Computed values

Task: estimate the PBEsol result for AgCuNiBi (F-43m).
Answer: cell volume per atom 17 Å³/atom

Task: estimate the PBE+D3(BJ) result for hafnium tetrachloride (No. 13) (+2% uniaxial strain along [100]).
Answer: energy relative to the unstrained structure 0.236 meV per atom and applied uniaxial stress (σ > 0 for tension) 0.227 GPa

Q: What does PBE give for HgAlO₂ (No. 166)?
A: The cell volume per atom is 12 Å³/atom.

Q: What does EAM (force field) give for CoPt2Ni (Cm) (-0.5% uniaxial strain along [100])?
A: The energy relative to the unstrained structure is 0.187 meV per atom and the applied uniaxial stress (σ > 0 for tension) is -0.971 GPa.

Task: estimate the PBEsol result for LuInTa₂O₈ (No. 3) (+3% biaxial strain in the (001) plane, other dimensions held).
Answer: energy relative to the unstrained structure 23.39 meV per atom and average in-plane normal stress (+ tensile, − compressive) 10.04 GPa

Q: What does optB88-vdW give for Mg₅Zn₂O₇ (No. 166) (-2.25% uniaxial strain along [11-20])?
A: The average electron effective mass is 0.34 m_e.

Q: What does r2SCAN give for Ir₂B₃ (No. 12)?
A: The computed energy gap is 0.0 eV.

Task: estimate the PBE result for Sr2Hg2CTe (P-6) (at 0.5 GPa).
Answer: volumetric change -1.336 %

Task: estimate the PBEsol result for In₂CO (No. 166) (remark: without LO-TO splitting).
Answer: ω_max(Γ) 484 1/cm

Q: What does r2SCAN give for Ti₂NbN₃ (No. 164) (remark: doubtful: it includes the strain energy of another functional's geometry)?
A: The heat of formation is -1.7 eV per atom.

Task: estimate the PBEsol result for MoRuGe₂ (No. 4).
Answer: heat of formation -0.2 eV per atom

Task: estimate the PBE result for GaAl3O6 (R3) (remark: doubtful: it includes the strain energy of another functional's geometry).
Answer: heat of formation -2.8 eV per atom

Q: What does PBE give for HInO₂ (No. 31)?
A: The lowest q = 0 optical phonon frequency ν_opt (minus sign if imaginary) is 100.2 1/cm, the ε_∞ (isotropic average) is 4.292 and the direction-averaged n(0) is 2.072.

Task: estimate the LDA result for a 2D slab of TiVSe₂Te₂ (+1% biaxial strain in its plane).
Answer: net magnetic moment μ 0.2 μB per atom

Q: What does PBE give for Fe₃ZnC (No. 221) (+0.8% biaxial strain in the (001) plane)?
A: The cell volume per atom is 11 Å³/atom.

Q: What does PBE give for HfTiGeSi3 (C2)?
A: The DOS within ~0.2 eV of E_F is 0.344 states/eV per atom.

Q: What does LDA give for rhombohedral KNbO3 (R3m) (-0.8% biaxial strain in the (0001) plane)?
A: The lowest q = 0 optical phonon frequency ν_opt (minus sign if imaginary) is 129.3 1/cm.

Q: What does PBE give for FeMn₂Ni₄ (No. 166) (on the lattice of FePt2Ni4)?
A: The net magnetic moment μ is 1.6 μB per atom.

Task: estimate the PET-OMat-S (machine-learned potential) result for MnFe2NiB2 (Fmm2) (+1.8% shear strain between [100] and [010]).
Answer: energy relative to the unstrained structure 1.109 meV per atom and shear stress 2.193 GPa

Q: What does HSE06@PBE give for InAlO₃ (No. 161) (+0.75% biaxial strain in the (0001) plane)?
A: The computed direct band gap is 3.950 eV.

Task: estimate the PBEsol result for SiCO₄ (No. 5) (at 2.5 GPa).
Answer: cell volume per atom 12 Å³/atom

Q: What does PBE give for La₂ScAlO₆ (No. 123)?
A: The computed energy gap is 3.0 eV.

Task: estimate the r2SCAN result for NaLaZr2O6 (Imm2).
Answer: E − E(P4/mmm) -32.96 meV per atom

Q: What does PBEsol give for niobium carbide (No. 187)?
A: The mass per unit volume is 7.683 g cm⁻³, the mean nearest-neighbour distance is 2.257 Å, the unit-cell parameter a is 3.028 Å, the unit-cell edge length c is 2.855 Å and the average of the 6 shortest interatomic distances from the Nb site is 2.257 Å.
Measurements on NbC (cubic, Fm-3m) find a density of 7.82 g/cm³ (theoretical (fully dense)).

Q: What does LDA give for β-silicon nitride (No. 176) (started as P63/m)?
A: The cell volume per atom is 10 Å³/atom.
Experiment gives it a volume of 10.40 Å³/atom (295 K, diffraction).

Q: What does PBEsol give for Ca₂ZnMoO₆ (No. 87) (on the lattice of Sr2ZnMoO6)?
A: The average electron effective mass is 1.97 m_e.

Q: What does TPSS give for Zn₁₀SSe₈Te (No. 8)?
A: The average electron effective mass is 0.12 m_e.

Task: estimate the LDA result for a 2D slab of titanium diselenide (on the lattice of TiS2).
Answer: lowest q = 0 optical phonon frequency ν_opt (minus sign if imaginary) 138.5 1/cm

Q: What does PBE give for baddeleyite-type hafnium oxide (+3% biaxial strain in the (001) plane)?
A: The energy relative to the unstrained structure is 24.51 meV per atom and the average in-plane normal stress (+ tensile, − compressive) is 11.07 GPa.

Task: estimate the revPBE+D3(BJ) result for rubidium telluride (No. 194) (at 6 GPa).
Answer: average electron effective mass 0.27 m_e

Q: What does GFN1-xTB (tight binding) give for CuPt-type InGaP₂ (-1.5% biaxial strain in the (0001) plane)?
A: The lowest q = 0 optical phonon frequency ν_opt (minus sign if imaginary) is 52.25 1/cm.

Q: What does MACE-MPA-0+D3(BJ) (machine-learned potential) give for InGa₃Te₄ (No. 156) (+2% uniaxial strain along [1-100])?
A: The cell volume per atom is 31 Å³/atom.